At the GFN1-xTB (tight binding) level, Si5Ge4Sn [#5] shows a calculated widest gap near the Fermi level of 0.219 eV and a calculated gap between filled and empty levels of 0.219 eV.
According to HSE06, Cs substituting for K in K2P2O5F2 [C2/c] (1 in 8) has a calculated widest gap near the Fermi level of 6.847 eV and a calculated gap between filled and empty levels of 6.847 eV.
According to RS-DDH, a neutral Ag vacancy defect in MgAgCl3 [#148] (40-site supercell) (remark: doubtful: the run may have ended in a false, metastable or unconverged electronic or spin state) has a calculated widest gap near the Fermi level of 4.710 eV, a calculated gap between filled and empty levels of 0.000 eV and a largest spin moment on one atom of 0.238 μB.
According to HISS, a Ge substitutional on Ti in alpha-PbO2-type TiO2 (substituted fraction x = 1/8) has a calculated widest gap near the Fermi level of 4.706 eV and a calculated gap between filled and empty levels of 4.706 eV. When TiO2 (Pbcn) is measured, the band gap is 3.18 eV (powder, nanostructure, valence-loss EELS and UV-VIS diffuse reflectance).
According to HSE06, a neutral In-on-Al antisite in In3Al2N5 [R-3m] (70-atom cell) has a calculated widest gap near the Fermi level of 2.547 eV and a calculated gap between filled and empty levels of 2.547 eV. In experiments on Al0.40In0.60N (alloy, P63mc), the optical gap is 2.3 eV (film, 298 K, apparent gap, high residual carrier concentration, optical transmittance).
At the BLYP level, a neutral S vacancy (next to 1 In and 2 Sc) in a sheet of ScInS3 (20-atom cell) shows a calculated widest gap near the Fermi level of 1.514 eV and a calculated gap between filled and empty levels of 1.514 eV.
At the MS1 level, P substituting for Se in BaLaCuS2Se [Cmcm] (1 in 6) shows a calculated widest gap near the Fermi level of 1.115 eV and a calculated gap between filled and empty levels of 0.129 eV.
According to GW (G0W0 from r2SCAN), kesterite Cu2ZnGeS4 [#82] has a calculated widest gap near the Fermi level of 1.365 eV and a calculated gap between filled and empty levels of 1.365 eV. When it is measured, the band gap is 2.25 eV (single crystal, spectroscopic ellipsometry at room temperature).
At the DD-RSH-CAM level, Be at a substitutional site (site 1 of 2) in S [#145] (substituted fraction x = 1/27) shows a calculated widest gap near the Fermi level of 3.253 eV and a calculated gap between filled and empty levels of 3.253 eV. Experimentally, undoped S (Fddd) has a band gap of 2.5 eV.
According to HISS, a neutral S-on-Se antisite (site 2 of 2) in Hg4S3Se [#156] (48-site supercell) has a calculated widest gap near the Fermi level of 0.461 eV and a calculated gap between filled and empty levels of 0.461 eV.
According to HSE06, Cl substituting for Br in cubic CsYbBr3 [Pm-3m] (1 in 24) (remark: doubtful: two programs disagree under PBEsol) has a calculated widest gap near the Fermi level of 2.914 eV and a calculated gap between filled and empty levels of 2.914 eV.
At the r²SCAN level, SnGe2Si3N8 [#6] shows a calculated widest gap near the Fermi level of 3.005 eV and a calculated gap between filled and empty levels of 3.005 eV.
According to LDA, CsZnInCl6 [P312] has a calculated widest gap near the Fermi level of 3.528 eV and a calculated gap between filled and empty levels of 3.528 eV.
At the MGGAC level, a neutral O vacancy defect (4-fold site) in SrMgS2O8 [#148] (48-site supercell) shows a calculated widest gap near the Fermi level of 6.308 eV and a calculated gap between filled and empty levels of 6.308 eV.
According to r2SCAN0, a neutral Cl-on-Li antisite in RbLiCl2 [Cmcm] (48-atom cell) (remark: doubtful) has a calculated widest gap near the Fermi level of 4.158 eV.
At the HSE06 level, a neutral S vacancy defect (site 2 of 3) in HfSn3S7Se [#160] (24-site supercell) shows a calculated widest gap near the Fermi level of 1.000 eV and a calculated gap between filled and empty levels of 1.000 eV.
At the BEEF-vdW level, SnSi11 [#157] shows a calculated widest gap near the Fermi level of 0.563 eV and a calculated gap between filled and empty levels of 0.563 eV.
According to HSE06, a P substitutional on Se (5-fold site) in LaCuSe2 [#14] (6.25% P substitution) has a calculated widest gap near the Fermi level of 1.500 eV and a calculated gap between filled and empty levels of 0.000 eV.
According to PBEsol, a 2D sheet of ZrI2 has a calculated widest gap near the Fermi level of 0.429 eV and a calculated gap between filled and empty levels of 0.429 eV.
According to HSE06, a neutral Te vacancy defect (site 7 of 7) in Pb2Cd5Te7 [#1] (28-site supercell) has a calculated widest gap near the Fermi level of 1.548 eV and a calculated gap between filled and empty levels of 1.548 eV.
At the HSE06 level, Te substituting for Al in MgAl2O4 [I41/amd] (1 in 8) shows a calculated widest gap near the Fermi level of 1.737 eV, a calculated gap between filled and empty levels of 1.737 eV, a net spin moment of the cell of 1 μB and a largest spin moment on one atom of 0.510 μB.
At the HSE06+D3(BJ) level, a Br substitutional on Te (6-fold site) in β-As2Te3 (substituted fraction x = 1/21) shows a calculated widest gap near the Fermi level of 0.239 eV and a calculated gap between filled and empty levels of 0.000 eV. When undoped As2Te3 (monoclinic, C2/m) is measured, the band gap is 1.0 eV (0 K).
According to HSEsol, a Ti substitutional on Al in Pb2AlTaO6 [#225] (substituted fraction x = 1/4) (remark: doubtful: the moment doesn't fit the electron count, so bands are partly filled on this k-mesh) has a calculated widest gap near the Fermi level of 3.237 eV, a calculated gap between filled and empty levels of 0.000 eV, a net spin moment of the cell of 0.750 μB and a largest spin moment on one atom of 0.345 μB.
According to r²SCAN, a C substitutional on O in α-cristobalite SiO2 (3.12% C substitution) has a calculated widest gap near the Fermi level of 3.050 eV and a calculated gap between filled and empty levels of 3.050 eV. Experiment gives undoped SiO2 (phase not stated) a band gap of 9.0 eV (300 K).